With PBE, we obtain for AlLaSc₂O₆ (space group R3) (at 9 GPa) a hole effective mass (harmonic mean over directions) of 1.934 m₀.
Calculations on Al₂PAs (space group Cm) (uniaxially strained by -0.5% along [100]) with rev-vdW-DF2 (remark: doubtful: it includes the strain energy of another functional's geometry) yield a strain energy of 0.646 meV atom⁻¹.
Calculations on HfMoN2 (space group P-6m2) (+0.8% uniaxial strain along [1-100]) with PBEsol yield a ⟨ε_⊥⟩ of -0.324 %.
Calculations on Ni₃Pd₄Co₃ (space group Cm) (uniaxially strained by -0.8% along [100]) with PBEsol yield a magnetic moment of 0.89 Bohr magnetons per atom.
Calculations on Sr2CP2Cl2 (space group C2/m) with PBE yield a formation energy of -1.19 eV atom⁻¹.
Calculations on AlIn₂P₂Sb (space group Imm2) (under biaxial strain of -1% in the (001) plane) with WC yield a strain energy of 1.446 meV atom⁻¹ and a half-trace of the in-plane stress tensor (compression negative) of -0.879 GPa.
Calculations on a sheet of InAlO3 with PBE yield a calculated band gap of 0.74 eV.
With PBEsol, we obtain for AlInN₂ (space group P3m1) (under biaxial strain of -2% in the (112̄0) plane) a cell length a of 3.273 Å, a lattice constant c of 5.340 Å, a density ρ of 5.591 g/cc, a mean distance to the closest neighbouring atom of 1.933 Å, a d_min(N–first shell) of 1.848 Å and a longest N bond length in the first coordination shell of 2.151 Å.
Calculations on ZrHfSrBaO₆ (space group F4̄3m) (under biaxial strain of +1% in the (001) plane) with r2SCAN yield a calculated band gap of 3.90 eV.
Calculations on Cr₂NbSi₆ (space group C222) (under biaxial strain of +1% in the (001) plane) with TPSS yield a mean density of states in a window of roughly ±0.2 eV centred on E_F of 0.435 states/eV per atom.
Calculations on MnPtNi2 (space group Pmmm) (-1% uniaxial strain along [001]) with PBE yield a volume of 12.8 Å³ per atom.
With r2SCAN, we obtain for MnHf₂Ag₂F₁₄ (space group C2/m) a maximum local spin moment of 4.320 μ_B.
Calculations on an isolated sheet of GeGaSbTe₄ with PBE+rVV10L (remark: doubtful) yield an EA of 5.04 eV.
Calculations on NiPt₃Ge₂Si₂ (space group Pm) with revPBE yield a formation energy of -0.47 eV atom⁻¹.
With PBEsol, we obtain for ZnBe₃O₃Se (space group Pm) a mean Se-site bond distance (CN = 4) of 2.255 Å.
Calculations on Cu₂CsCl₃ (space group Cmcm) (under biaxial strain of +3% in the (001) plane) with r2SCAN yield a cell length a of 10.11 Å, a cell parameter along the b axis of 12.58 Å, a lattice constant c of 5.143 Å, a density ρ of 3.722 g/cc, a mean distance to the closest neighbouring atom of 2.522 Å and a d_min(Cs–first shell) of 3.548 Å. Experiment gives Cu2CsCl3 (Cmcm) a = 9.498, b = 11.887, c = 5.594 Å (diffraction, on the paper's own axes).